DFT results

[r2SCAN+rVV10] monoclinic Ru2VO7 [P2_1/c, No. 14]: formation energy = -1.58 eV per atom
[DFT (r2SCAN)] tetragonal MnFe3N4 [I-42m, No. 121]: shear modulus = 53 GPa, Young's modulus = 143 GPa
[r2SCAN+rVV10] monoclinic As2TeSeS(102) slab [P2_1/m, No. 11] (remark: perhaps lowered by a distortion): surface energy = 0.14 J/m²
[DFT (r2SCAN)] Cs2SrSnI6 [Pmn21]: density = 4.12 g/cm³, energy above competing phases = 24 meV/atom, cohesive energy = 2.87 eV/atom
[r2SCAN+U] cubic Mg2CoO4 [Fd-3m, No. 227]: formation energy = -2.06 eV per atom
[DFT (r2SCAN)] rhombohedral Mn6O6TeF6(01-12) slab [R-3, No. 148]: surface energy = 0.67 J/m²
[DFT (r2SCAN)] hexagonal SrVO3 [P6_3/mmc, No. 194]: shear modulus = 72 GPa, Young's modulus = 186 GPa; vs lab value: SrVO3 (Pm-3m): shear modulus = 90 GPa, Young's modulus = 224 GPa
[DFT (r2SCAN)] monoclinic Zr2GeO6 [P2/c, No. 13]: density = 6.00 g/cm³, cohesive energy = 6.66 eV/atom
[the study of a defect in DD-RSH-CAM (with r2SCAN's lattice and size correction)] tetragonal CuGaAlPN4 [I-4, No. 82], N vacancy: defect's donor level by DD-RSH-CAM, below the conduction-band bottom = 1.91 eV, defect's acceptor level by DD-RSH-CAM, above the valence-band top = 2.47 eV, defect's deepest level by DD-RSH-CAM, from the nearer band edge = 1.91 eV
[r2SCAN+rVV10] CuMgNiCoSe4 [Cmm2]: magnetic moment = 0.08 μB per atom
[DFT (r2SCAN)] rhombohedral Pb7C2 [R-3m, No. 166]: density = 10.51 g/cm³, energy above competing phases = 713 meV/atom, cohesive energy = 3.17 eV/atom, states at Fermi level = 0.43 per eV per atom
[DFT (PBEsol)] orthorhombic AcCoNi4 [Cmmm, No. 65]: bulk modulus = 141 GPa
[r2SCAN+rVV10] Te2S5 [P212121]: magnetic moment = 0.00 μB per atom
[r2SCAN+rVV10] tetragonal SnIr2O6 [P4_2/mnm, No. 136]: volume = 11.1 Å³ per atom
[r2SCAN+U] triclinic Cu3NiO5 [P-1, No. 2]: density = 5.74 g/cm³, energy above competing phases = 71 meV/atom, states at Fermi level = 0.31 per eV per atom
[r2SCAN+U] tetragonal SrLaFe2HO5 [P4/mmm, No. 123]: magnetic moment = 0.00 μB per atom
[PBEsol+DMFT at 600 K with a fixed double counting] Ti8MnPd3In4 [P4/mmm], double counting: fixed, bands: pbesol, kelvin: 600: magnetic ions' share of the states at the poorer edge of the gap by DMFT, taken as 0 if there is no gap or a wide band sets it = 0.00 %
[r2SCAN+U] rhombohedral Mg2FeRuO6(0001) slab [R3, No. 146]: surface energy = 1.35 J/m²
[r2SCAN+DMFT at 600 K with a fixed double counting, paramagnetic] tetragonal Fe5Pt3 [I4/mmm, No. 139], double counting: fixed, bands: r2scan, kelvin: 600: paramagnet's gap by DMFT = 0.0 eV, paramagnet's largest lasting local moment along one axis by DMFT = 2.30 μB, largest instantaneous local moment along one axis by DMFT = 2.66 μB
[r2SCAN+rVV10] trigonal YNiTiS5 [P3, No. 143]: formation energy = -1.37 eV per atom
[a test of r2SCAN+U's magnetic order (no splitting calculated)] rhombohedral CuMoO3 [R-3c, No. 167] (remark: not an altermagnet): mean altermagnetic splitting in HSE06 = 0.000 eV
[DFT (r2SCAN)] tetragonal HfNbMoAu [P4/nmm, No. 129]: formation energy = -0.25 eV per atom
[r2SCAN+rVV10] hexagonal yttrium(III) hydroxide: volume = 8.5 Å³ per atom; vs lab value: volume = 8.59 Å³/atom (diffraction)
[DFT (r2SCAN)] monoclinic FeSiB [C2/m, No. 12]: magnetic moment = 0.00 μB per atom